DFT-LDA gives BaPbHf₂O₆ (P4/mmm, #123) an a-axis length of 4.084 angstrom, a c-axis lattice parameter of 8.164 angstrom, a crystal density of 9.724 g/cm³, an average nearest-neighbor distance of 2.206 angstrom, a smallest first-neighbour distance of hafnium of 2.021 angstrom and a first-shell Hf bond distance (max.) of 2.060 angstrom.
DFT (PBE) gives Nb₆PbSn (Pm3̄, #200) an a-axis length of 5.342 angstrom, a crystal density of 9.623 g/cm³ and an average nearest-neighbor distance of 2.706 angstrom.
DFT (PBE) gives Ba₂ZrSi₂O₈ (P4bm, #100) (-1.5% equibiaxial strain in (001)) an a-axis length of 8.709 angstrom, a c-axis lattice parameter of 5.355 angstrom, a crystal density of 4.497 g/cm³, an average nearest-neighbor distance of 1.831 angstrom, a smallest first-neighbour distance of silicon of 1.605 angstrom and a first-shell Si bond distance (max.) of 1.669 angstrom.
DFT (PBE) predicts that YSc2N3 (Immm) (at 2 GPa) has an a-axis length of 3.272 angstrom, a lattice parameter b of 4.659 angstrom, a c-axis lattice parameter of 9.839 angstrom, a crystal density of 4.890 g/cm³, an average nearest-neighbor distance of 2.272 angstrom and a smallest first-neighbour distance of yttrium of 2.329 angstrom.
DFT (PBEsol) predicts that TiSO₅ (Pnma, #62) (-2% [010] uniaxial strain) has an a-axis length of 11.15 angstrom, a lattice parameter b of 5.150 angstrom, a c-axis lattice parameter of 6.634 angstrom, a crystal density of 2.788 g/cm³, an average nearest-neighbor distance of 1.559 angstrom and a smallest first-neighbour distance of oxygen of 1.463 angstrom. Measurements on TiSO5 (Pnma) find a = 10.953, b = 5.152, c = 6.426 Å (298 K, diffraction, on the paper's own axes). Measurements on unstrained TiSO5 (phase not stated) find a density of 2.96 g/cm³.
DFT (PBEsol) gives FeCoNi (Imm2, #44) an a-axis length of 2.442 angstrom, a lattice parameter b of 3.514 angstrom, a c-axis lattice parameter of 7.451 angstrom, a crystal density of 9.010 g/cm³, an average nearest-neighbor distance of 2.442 angstrom and a smallest first-neighbour distance of cobalt of 2.442 angstrom.
DFT (PBE) predicts that La2ScTiO6 (P4/mmm) (at 2 GPa) has an a-axis length of 4.005 angstrom, a c-axis lattice parameter of 7.995 angstrom, a crystal density of 6.042 g/cm³, an average nearest-neighbor distance of 2.149 angstrom, a smallest first-neighbour distance of oxygen of 1.942 angstrom and a first-shell O bond distance (max.) of 2.055 angstrom.
DFT (PBEsol) predicts that SnWO₅ (Pmn2₁, #31) has an a-axis length of 3.797 angstrom, a lattice parameter b of 3.858 angstrom, a c-axis lattice parameter of 13.45 angstrom, a crystal density of 6.446 g/cm³ and an average nearest-neighbor distance of 1.887 angstrom.
DFT (PBE) predicts that Ti₃Ni₁₂Al (P6̄m2, #187) has an a-axis length of 5.078 angstrom and a c-axis lattice parameter of 8.273 angstrom.
DFT (PBEsol) gives SrLaFeTiO₆ (F4̄3m, #216) (-0.75% [111] uniaxial strain) an a-axis length of 7.631 angstrom, a crystal density of 6.372 g/cm³, an average nearest-neighbor distance of 2.049 angstrom, a smallest first-neighbour distance of strontium of 2.687 angstrom, a first-shell Sr bond distance (max.) of 2.707 angstrom and an average transverse strain of 0.215 %.
DFT (PBE) gives Fe2PtNi (P2/m) (+0.75% biaxial strain in the (001) plane) an a-axis length of 4.500 angstrom, a lattice parameter b of 2.683 angstrom, a c-axis lattice parameter of 4.510 angstrom, a crystal density of 11.76 g/cm³, an average nearest-neighbor distance of 2.619 angstrom and a smallest first-neighbour distance of iron of 2.619 angstrom.
DFT (PBEsol) predicts that PtNiGe₂ (Pmn2₁, #31) has an a-axis length of 3.598 angstrom, a lattice parameter b of 5.510 angstrom, a c-axis lattice parameter of 5.960 angstrom, a crystal density of 11.22 g/cm³, an average nearest-neighbor distance of 2.418 angstrom and a smallest first-neighbour distance of platinum of 2.409 angstrom.